{"formula": "Zr5F16", "sg": "P4/nnc, No. 126", "xc": "a learned potential, harmonic, on a structure that the potential relaxed and DFT didn't", "lowest zone-center optical phonon frequency (MLIP, imaginary shown as negative) [1/cm]": 52, "ML-potential frequency of the top Gamma-point phonon excluding the LO shift [1/cm]": 634, "minimum phonon frequency over cell-doubling q-points with a machine-learned interatomic potential (negative values denote imaginary frequencies) [1/cm]": 28, "MLIP minimum phonon frequency ω_min (negative if imaginary, otherwise 0) [1/cm]": 0, "maximum phonon frequency (machine-learning potential) [1/cm]": 635, "⟨ω_ph⟩ (ML potential) [1/cm]": 303}
{"formula": "LuCl3", "sg": "Cmcm", "xc": "r2SCAN+rVV10", "ε(0)": 8.7}
{"formula": "CaMgSi", "sg": "P4/nmm", "xc": "rev-vdW-DF2", "average volume per atom [A^3/atom]": 23.0, "measured": "CaMgSi (Pnma): volume 22.93 Å³/atom (296 K, diffraction)"}
{"formula": "Cu2NaS2", "sg": "Pnnm, No. 58", "xc": "r2SCAN+rVV10", "formation energy [eV/atom]": -0.58}
{"formula": "TaAs2S2", "sg": "R3m, No. 160", "xc": "r2SCAN+D3", "net spin moment [μB per atom]": 0.11}
{"formula": "Ca2Sb", "sg": "I4/mmm", "xc": "r²SCAN", "theoretical density [g/cc]": 3.54, "energy above the convex hull of competing phases [meV per atom]": -3, "atomisation energy per atom [eV/atom]": 3.30, "measured": "Ca2Sb (I4mm): density 3.65 g/cm³ (single crystal)"}
{"formula": "AgGaGeSe4", "sg": "I-4", "xc": "r²SCAN", "ε_∞": 7.26}
{"formula": "CuBe", "sg": "Pm-3m", "xc": "r2SCAN with the coupling to phonons", "γ (r2SCAN) [mJ/(mol K²)]": 1.45}
{"formula": "Ag2SrSiTe4", "sg": "I-42m", "case": "temperature: 300", "xc": "PET-OMAD, anharmonic (SCPH), static frequency at 300 K (on a structure that the potential relaxed and DFT didn't)", "lowest static optical phonon frequency at Γ (SCPH, ML potential, 300 K) [1/cm]": -21}
{"formula": "Cu2SiSe3", "sg": "Cc, No. 9", "xc": "HSE", "calculated bandgap energy [eV]": 1.40}
{"formula": "ZrPbS2", "sg": "P63/mmc, No. 194", "xc": "GGA-PBEsol", "average volume per atom [A^3/atom]": 23.9}
{"formula": "KH2Cl3", "sg": "P21, No. 4", "xc": "r2SCAN+rVV10", "average volume per atom [A^3/atom]": 22.1}